formula; space group; case; theory; remark; result; lab value
Zr3Hf3GeSi2; P-62m; -; PET-OMat-S (machine-learned potential); -; V/N 19.6 Å3/atom; -
BiAu3Te4; C2/m; -; hybrid DFT (HSE06); -; calculated band-gap energy 0.00 eV; -
Ge2SnTe4; C2/m; -; DFT (r2SCAN); -; V/N 30.4 Å3/atom; -
AlWO4; Cmmm; +1.5% uniaxial strain along [010], other dimensions held; hybrid DFT (HSE06); -; calculated band-gap energy 0.00 eV; -
TiNiGe; P-62m; -; DFT (PBEsol); -; "crystallographic density Dx 7.347 g/cm3; nearest-neighbor distance averaged over all atoms 2.449 Å; lattice parameter a 6.179 Å; lattice constant c 3.674 Å; average of the 12 shortest interatomic distances from the Ni site 2.667 Å"; TiNiGe (NiTiSi type, Pnma): density = 7.11 g/cm³ (293 K, X-ray density, X-ray diffraction)
SnAg2SrS3Se; P21; -; DFT (PBEsol); doubtful: the gap is so narrow that the bands may be crossed or inverted; calculated band-gap energy 0.06 eV; -
Sr2LuSbO6; C2/m; -; HSEsol; -; calculated min. direct gap 5.442 eV; -
Ga2CoIr2FeZr2; P-4m2; -; MACE-MPA-0 (machine-learned potential); without LO-TO splitting; highest phonon wavenumber at q = 0 (without LO–TO splitting) 224 1/cm; -
Sr2TeSe2; I4/mmm; at 1 GPa; LAK; -; V/N 31.4 Å3/atom; -
Sn2C13Si; P3m1; -; PET-OMat-S (machine-learned potential); -; E_form 0.88 eV atom⁻¹; -
W5Te8; C2/m; on the lattice of Cr5Te8; DFT (PBEsol); -; electronic density of states near the Fermi level (within about 0.4 eV) 0.624 states/eV per atom; -
NbVO5; P4/nmm; -; r²SCAN+D3(BJ); -; "lattice parameter a 6.767 Å; lattice constant c 4.001 Å; crystallographic density Dx 4.057 g/cm3; nearest-neighbor distance averaged over all atoms 1.779 Å; distance from vanadium to the closest atom in its first coordination shell 1.609 Å; maximum first-shell bond length around vanadium 1.609 Å"; -
Mo2WTaS8; Cm; -; MS1; doubtful: it includes the strain energy of another functional's geometry; E_form -0.84 eV atom⁻¹; -
WRu2Co; R-3m; -; PBEsol+DMFT; -; "long-time d-shell moment in the paramagnet (maximum over sites) 1.043 μ_B; maximum equal-time d-shell moment 1.742 μ_B; m*/m_band 1.891"; -
HfTiZr4In4; P4/m; -; r²SCAN+SOC; -; net magnetic moment μ 0.39 μ_B/atom; -
V2NbC; Cmcm; -; PET-OMat-S (machine-learned potential); -; lowest zone-center optical phonon frequency (negative if imaginary) 164.2 1/cm; -
bilayer nickelate Ni2La3O6; -; -; DFT (r2SCAN); -; V/N 13.7 Å3/atom; volume = 13.83 Å³/atom (298 K, diffraction)
Pd3Co; I4/mmm; -; HISS; -; "electronic density of states near the Fermi level (within about 0.2 eV) 0.345 states/eV per atom; spin polarization near EF -37.50 %; max. atomic spin moment ms 2.710 μ_B"; Pd3Co (alloy, Fm-3m): ordered moment = 2 μB (for Co, neutron diffuse scattering)
Lu3O4I; P4/mmm; on the lattice of Lu3O4At; PET-MAD-S 1.6 (machine-learned potential); -; "G_Hill 31.59 GPa; Young's modulus (Voigt–Reuss–Hill average) 80.60 GPa; C11 191.5 GPa; C12 59.51 GPa; C13 3.47 GPa; C33 86.64 GPa"; -
MoY2Pb3O9; P-3m1; -; DFT (LDA); doubtful: it includes the strain energy of another functional's geometry; E_form -2.49 eV atom⁻¹; -
PtHfS4; P1; at 3 GPa; DFT (LDA); -; conduction-band effective mass 0.64 m_e; -
ZnAu2SiSeTe3; P1; -; hybrid DFT (HSE06); doubtful: it includes the strain energy of another functional's geometry; E_form -0.16 eV atom⁻¹; -
ZnNi3O7; R-3; -; DFT (r2SCAN); -; E_form -1.04 eV atom⁻¹; -
NaUSe4; R-3m; -; hybrid DFT (HSE06); -; calculated band-gap energy 0.00 eV; -